Simulation summary

## rocksalt KBr (Fm-3m), at 3 GPa
PBEsol results
cell length a: 6.262 angstrom
calculated density: 3.220 g/cc
mean nearest-neighbor separation: 3.131 angstrom
shortest K nearest-neighbour distance: 3.131 angstrom
maximum first-shell bond length around potassium: 3.131 angstrom
volume change: -12.86 %
expt.: KBr (Fm-3m) at ambient pressure: a = 6.59 Å (298 K); KBr (cubic, Fm-3m) at ambient pressure: density = 2.75 g/cm³ (specific gravity)

## cubic K (Im-3m)
PBEsol results
remark: doubtful
cell length a: 5.210 angstrom
mean nearest-neighbor separation: 4.512 angstrom
shortest distance between potassium and a neighbouring atom: 4.512 angstrom
expt.: a = 5.33 Å (bcc, 300 K)

## beta-Li3Sb
r2SCAN results
cell length a: 6.531 angstrom
calculated density: 3.400 g/cc
mean nearest-neighbor separation: 2.828 angstrom
shortest Sb nearest-neighbour distance: 2.828 angstrom
maximum first-shell bond length around antimony: 2.828 angstrom
expt.: a = 6.572 Å (powder), density = 3.34 g/cm³ (β, BiF3 type, X-ray density)

## 2H-Si0.5Ge0.5, (0001)-plane biaxial strain: -2.4%
r2SCAN results
cell length a: 3.809 angstrom
c-axis lattice parameter: 6.497 angstrom
calculated density: 4.097 g/cc
mean nearest-neighbor separation: 2.356 angstrom
shortest Ge nearest-neighbour distance: 2.356 angstrom
maximum first-shell bond length around germanium: 2.402 angstrom